Q: What does r²SCAN give for orthorhombic LaRhO₃ (lanthanum rhodate) (Pnma)?
A: The calculated Eg^dir is 0.84 eV.
In experiments on LaRhO3 (Pnma), the band gap is 1.35 eV.

Task: estimate the HSE06 result for monoclinic Li₂LaYSe₄ (P2/m).
Answer: calculated Eg^dir 2.40 eV and calculated Eg^SOC 2.30 eV

Task: estimate the HSE06 result for HgCdTe2 (I-42d).
Answer: calculated Eg^dir 0.75 eV, calculated Eg^SOC 0.45 eV and calculated minimum vertical band gap in the presence of SOC 0.45 eV

Task: estimate the HSE06 result for trigonal AcScWO₆ (P3̄1c).
Answer: calculated Eg^dir 4.84 eV, calculated Eg^SOC 4.69 eV and calculated minimum vertical band gap in the presence of SOC 4.69 eV

Task: estimate the HSE06 result for Sr2GaSiP (P21/m).
Answer: calculated Eg^dir 0.96 eV and calculated Eg^SOC 0.44 eV

Task: estimate the HSE06 result for rhombohedral Cu₃NbSe₃S (R3m).
Answer: calculated Eg^dir 2.80 eV and calculated Eg^SOC 2.20 eV

Task: estimate the HSE06 result for rhombohedral ScWF₆ (R3̄).
Answer: calculated Eg^dir 3.79 eV

Task: estimate the r²SCAN+rVV10 result for orthorhombic GaNb₄Te₆Se₂ (Imm2).
Answer: calculated Eg^dir 0.23 eV and calculated Eg^SOC 0.17 eV

Task: estimate the HSE06 result for Ag2HgI4 (I-4).
Answer: calculated Eg^dir 2.20 eV, calculated Eg^SOC 1.90 eV and calculated minimum vertical band gap in the presence of SOC 1.90 eV
In the lab, Ag2HgI4 (I-4) shows a band gap of 2.45 eV (nanostructure, diffuse reflectance).

Q: What does r²SCAN give for orthorhombic K₂RuO₄ (potassium ruthenate) (Pnma)?
A: The calculated Eg^dir is 1.34 eV.

Task: estimate the HSE06 result for spinel zinc rhodium oxide.
Answer: calculated Eg^dir 2.90 eV and calculated Eg^SOC 2.91 eV
Measurements on it find an optical gap of 2.1 eV (absorption onset, p-type) and a band gap of 2.2 eV (spinel, approximate value).

Task: estimate the HSE06 result for Ca2SnSe3 (P-3m1).
Answer: calculated Eg^dir 1.85 eV, calculated Eg^SOC 1.79 eV and calculated minimum vertical band gap in the presence of SOC 1.79 eV

Task: estimate the r²SCAN+U result for orthorhombic Rb₂VO(P₂O₇) (Pnma).
Answer: calculated Eg^dir 2.74 eV

Task: estimate the HSE06 result for SnF2 (P-3m1).
Answer: calculated Eg^dir 4.49 eV, calculated Eg^SOC 4.00 eV and calculated minimum vertical band gap in the presence of SOC 4.46 eV

Q: What does HSE06 give for LiAcCd2O4 (Cmcm)?
A: The calculated Eg^dir is 2.81 eV, the calculated Eg^SOC is 2.74 eV and the calculated minimum vertical band gap in the presence of SOC is 2.79 eV.

Task: estimate the HSE06 result for KBaCrS4 (P21/m).
Answer: calculated Eg^dir 0.92 eV

Q: What does HSE06 give for cubic Rb₂PbPdF₆ (Fm3̄m)?
A: The calculated Eg^dir is 3.21 eV.

Q: What does HSE06 give for monoclinic Pb₂FeO₂BrCl (Cm)?
A: The calculated Eg^dir is 3.07 eV and the calculated Eg^SOC is 2.51 eV.

Q: What does r²SCAN+U give for monoclinic Sr₂ScCrO₆ (C2/m)?
A: The calculated Eg^dir is 0.54 eV.

Task: estimate the HSE06 result for rhombohedral K₃Na₃CoF₈ (R3̄m).
Answer: calculated Eg^dir 5.09 eV

Q: What does HSE06 give for orthorhombic La₄Au₃O₄Cl (Amm2)?
A: The calculated Eg^dir is 2.02 eV, the calculated Eg^SOC is 1.35 eV and the calculated minimum vertical band gap in the presence of SOC is 1.93 eV.

Q: What does HSE06 give for monoclinic LiTlAgBr₃ (P2₁/m)?
A: The calculated Eg^dir is 3.29 eV, the calculated Eg^SOC is 3.09 eV and the calculated minimum vertical band gap in the presence of SOC is 3.22 eV.

Q: What does HSE06 give for K2PdBr4Cl2 (C2/m)?
A: The calculated Eg^dir is 1.58 eV and the calculated Eg^SOC is 1.40 eV.

Task: estimate the HSE06 result for tetragonal Cs₂PtNpO₆ (I4/mmm).
Answer: calculated Eg^dir 1.60 eV